First-principles data

## fluorite-type titanium dihydride
PET-OMAD-S (machine-learned potential) results
formation energy from the elements: -0.6 eV/atom
measured: formation enthalpy -144.4 kJ/mol, or -0.4987 eV/atom (powder, experimental value quoted from a compilation)

## TiMo2Co2Si3 (Cmcm)
DFT (PBE) results
formation energy from the elements: -0.6 eV/atom

## germanium monotelluride, Va(Te)⁰ in a sheet, 36-atom supercell
DFT (PBEsol) results
valence band maximum below the vacuum level: 4.1 eV

## TiSnTaS₆ (R3, #146), 2D sheet, 2L
r2SCAN meta-GGA results
remark: doubtful
WF: 5.7 eV

## rhombohedral germanium monoselenide
DFT-LDA results
elastic constant C44: 46.97 GPa
polycrystalline Poisson's ratio ν (Hill average): 0.231
speed of sound (longitudinal, polycrystalline): 4.204 km s⁻¹
polycrystalline transverse sound velocity: 2.485 km s⁻¹
Debye temperature from elastic constants: 295.6 K

## Ge₂SiC (Pmn2₁, #31)
DFT (PBEsol) results
V/N: 15 Å3/atom

## ordered Sr₀.₅Ca₀.₅Br₂ (R3̄m, #166)
DFT-LDA results
calculated band gap E_g: 4.2 eV

## clinopyroxene magnesium metagermanate
SevenNet-l3i5 (machine-learned potential) results
V/N: 11 Å3/atom
measured: volume 10.88 Å³/atom (293 K, diffraction)